Simulation summary

MnFe5P (P4/mmm)
functional: DFT-HSE06
remark: doubtful: the cell isn't fully relaxed
calculated band gap: 0.0 eV

MgAg2Cu (I4/mmm), -1.2% biaxial strain in the (110) plane
functional: DFT-r2SCAN
volume: 16 Å³ per atom

B19 TiPd (Pmma)
functional: DFT-PBEsol
volume: 15 Å³ per atom
expt.: TiPd (Pm-3m): volume = 16.08 Å³/atom (diffraction)

InGaAl3N5 (R3m)
functional: AK13
mean electron effective mass: 0.33 electron masses

beta-vanadium pentoxide, (001)-plane biaxial strain: +2.4%
functional: PET-OMAD-S+D3(BJ) (machine-learned potential)
lowest optical phonon at the zone centre (negative if imaginary): 53.97 cm⁻¹

PdB (P-3m1)
functional: DFT-PBEsol
volume: 11 Å³ per atom

Nb6VZn (I4/mmm)
functional: PET-OMat-S (machine-learned potential)
shear modulus (Hill average): 16.76 GPa
Young's modulus (Hill average): 48.54 GPa
elastic constant C11: 190.4 GPa
elastic constant C12: 142.5 GPa
elastic constant C13: 135.4 GPa
elastic constant C33: 193.4 GPa

YScIrNi (F-43m)
functional: RPA@r²SCAN
formation energy: -0.7 eV per atom

Sc6Sn2N (Fm-3m)
functional: DFT-HSE06
bulk modulus: 87 GPa

MgHgSeTe (R3m)
functional: PET-OMAD-S (machine-learned potential)
volume: 30 Å³ per atom

Pt3ZrS5Te3 (P3m1)
functional: r²SCAN+D3(BJ)
density: 7.713 g/cm³
mean distance to the nearest neighbour: 2.531 Å
lattice constant a: 3.731 Å
lattice constant c: 21.78 Å
mean distance from the Pt site to its first shell of neighbours: 2.451 Å

MgTi2Pd3 (P4/mmm)
functional: r²SCAN+D3(BJ)
volume: 15 Å³ per atom